Computed values

r²SCAN predicts that aluminum substituting for silicon (Al_Si) in SiGe3O8 (C2) (1 out of 4) has a computed widest gap near the Fermi level of 4.179 eV and a computed gap between filled and empty levels of 0.207 eV.
PBE predicts that HfZrN (Cmmm) has a lattice constant a of 7.545 Å, a lattice constant b of 7.685 Å, a lattice constant c of 3.280 Å, a density of 9.910 g/cm³, a mean distance to the nearest neighbour of 2.247 Å and a shortest distance between two atoms of 2.232 Å.
vdW-DF2 predicts that a neutral vacant molybdenum site (Vac_Mo) in molybdenite (MoS2) (P6_3/mmc) (S-rich chemical potentials, 24 atoms per supercell, biaxial ε∥ = +1% in (0001)) (remark: doubtful: it includes the strain energy of another functional's geometry) has a formation energy of 2.5 eV.
PBE gives Cs2Rb3KBr6 (Cmmm) a transverse speed of sound in a polycrystal of 1.316 km/s and an elastic Debye temperature of 129.7 K.
PBEsol+D3(BJ) gives Ca2TeSe (P4/mmm) a volume of 27 Å³/atom.
AM05 predicts that ZrTiSi4 (Amm2) (remark: doubtful: it includes the strain energy of another functional's geometry) has a formation energy of -0.7 eV/atom.
optB88-vdW gives a freestanding sheet of ZrPtS2Se2 (Pm) (1-layer slab) (remark: doubtful: it includes the strain energy of another functional's geometry) a formation energy of -0.9 eV/atom.
PBEsol predicts that the (100) surface of HfO2 (P42/nmc) (7.2 Å film) has a computed band gap of 3.7 eV. In experiments on bulk HfO2 (monoclinic, P21/c), the band gap is 5.8 eV.
PBEsol predicts that Ti4CoAlN2 (P-6m2) has a lattice constant a of 2.930 Å, a lattice constant c of 12.98 Å, a density of 5.256 g/cm³, a mean distance to the nearest neighbour of 2.212 Å and a shortest distance between two atoms of 2.052 Å.
r²SCAN gives Pt3Rh5 (I4/mmm) a formation energy of 0.0 eV/atom.
HSE06 predicts that neutral interstitial fluorine (F_i) in rutile ZnF2 (P4_2/mnm) (supercell of 24 atoms) has a computed widest gap near the Fermi level of 3.146 eV, a computed gap between filled and empty levels of 2.889 eV, a net spin moment of the cell of 1 μB and a largest spin moment on one atom of 0.464 μB. In experiments on undoped ZnF2 (P42/mnm), the band gap is 7.0 eV.
PBEsol predicts that a (10-10)-oriented surface of TiReSi (P-62m) (d_slab = 13.7 Å) has a work function of 4.6 eV.
PBEsol gives a (010)-oriented surface of TiPdSi2 (Pmc2_1) (d_slab = 14.3 Å) a surface energy of 1.6 J/m2.
GFN1-xTB (tight binding) predicts that PbSi3Ge4 (P-4m2) has a density of states within about 0.4 eV of the Fermi level of 0.113 states/eV per atom.
MACE-MPA-0+D3(BJ) (machine-learned potential) gives antifluorite Li2S (Fm-3m) a volume of 15 Å³/atom. In the lab, it shows a volume of 15.62 Å³/atom (diffraction).
SevenNet-l3i5 (machine-learned potential) predicts that the (11-20) surface of In4NP3 (R3m) (10.2 Å film) has a surface energy of 0.4 J/m2.